Ag2HgSiSe4 in No. 121 was studied in GW (G0W0@r2SCAN), where its theoretical band gap equals 0.99 eV.

Rb6Cl5 in No. 12 was studied in HSE06 hybrid DFT, where its theoretical band gap equals 0.72 eV.

Cu2HgGeSe3S in No. 8 was studied in GW (G0W0@HSE06), where its theoretical band gap equals 0.80 eV.

lacunar spinel GaMo4Se8 was studied in HSE06 hybrid DFT, where its theoretical band gap equals 1.04 eV.

LaO(O2) in Cmcm was studied in HSE06 hybrid DFT, where its theoretical band gap equals 1.90 eV.

Within HSE06 hybrid DFT, Tl3Co2Cl8 in C2/m is found to have a theoretical band gap of 0.59 eV.

Rb2KF6 in Amm2 was studied in HSE06 hybrid DFT, where its theoretical band gap equals 4.24 eV.

Within HSE06 hybrid DFT, MgCrV3S8 in No. 160 is found to have a theoretical band gap of 1.15 eV.

Within HSE06 hybrid DFT, Rb3AgMg2Cl9 in No. 164 is found to have a theoretical band gap of 0.33 eV.

PuCl2F in No. 160 was studied in r2SCAN+rVV10, where its theoretical band gap equals 0.66 eV.

Within GW (G0W0@r2SCAN), Ca2VN3 in No. 15 is found to have a theoretical band gap of 2.71 eV.

Within G0W0@HSE06, enargite-type Cu3PS4 (at the r2SCAN geometry) is found to have a theoretical band gap of 2.59 eV.

Within GW (G0W0@r2SCAN), high-temperature Ru2Ge3 is found to have a theoretical band gap of 0.61 eV. Measurements on Ru2Ge3 (P-4c2) find a band gap of 0.34 eV (high-temperature, thermal gap).

AgInGeSe4 in I-4 was studied in GW (G0W0@r2SCAN), where its theoretical band gap equals 2.09 eV. When AgInGeSe4 (tetragonal) is measured, the band gap is 1.58 eV.

Within GW (G0W0@r2SCAN), Lu2Hf2O7 in No. 12 is found to have a theoretical band gap of 6.43 eV.

RbLi4Cu3Cl12 in No. 204 was studied in HSE06 hybrid DFT, where its theoretical band gap equals 0.39 eV.

CsSnI3 in No. 62 was studied in MS2 (remark: it relaxed far from the starting structure), where its theoretical band gap equals 0.56 eV.

Within r2SCAN meta-GGA, HfRuRhSn in No. 119 is found to have a theoretical band gap of 0.00 eV.

Within HSE06 hybrid DFT, Ba3NiO4 in R-3 is found to have a theoretical band gap of 3.59 eV.

Sr2NiRuO6 in No. 225 was studied in HSE06 hybrid DFT, where its theoretical band gap equals 0.67 eV.

Within r2SCAN meta-GGA, Cs2RbNp2O7 in No. 4 is found to have a theoretical band gap of 1.06 eV.

Within r2SCAN meta-GGA, Y3GeS6 in No. 36 is found to have a theoretical band gap of 0.22 eV.

Within GW (G0W0@r2SCAN), cubic La2O3 in Ia-3 is found to have a theoretical band gap of 5.28 eV. Measurements on La2O3 (C-form, Ia-3) find an optical gap of 5.6 eV (film, onset of strong absorption, UV absorption edge).

Within HSE06 hybrid DFT, Ce4O4Se3 in No. 38 is found to have a theoretical band gap of 1.70 eV. Experiment gives it an optical gap of 1.69 eV (diffuse reflectance).

La2O(CN2)2 in No. 15 was studied in GW (G0W0@r2SCAN), where its theoretical band gap equals 5.24 eV.

Within GW (G0W0@r2SCAN), CuInGeSe4 in No. 82 is found to have a theoretical band gap of 1.78 eV. In the lab, CuInGeSe4 (tetragonal) shows a band gap of 1.26 eV.

Na3PaF8 in No. 139 was studied in GW (G0W0@r2SCAN), where its theoretical band gap equals 8.94 eV.

arsenopyrite-type RhP2 in P21/c was studied in GW (G0W0@r2SCAN), where its theoretical band gap equals 0.73 eV. Experiment gives it an optical gap of 1.0 eV (300 K, direct, approximate).

Cu2CdGeTe2S2 in No. 5 was studied in GW (G0W0@r2SCAN), where its theoretical band gap equals 0.96 eV.

K2AlF6 in No. 164 was studied in HSE06 hybrid DFT, where its theoretical band gap equals 0.62 eV.

Within HSE06 hybrid DFT, Ca3TaO6 in No. 12 is found to have a theoretical band gap of 0.13 eV.

Within G0W0@r2SCAN, cubic GaMo4S8 (at the r2SCAN geometry) is found to have a theoretical band gap of 0.54 eV.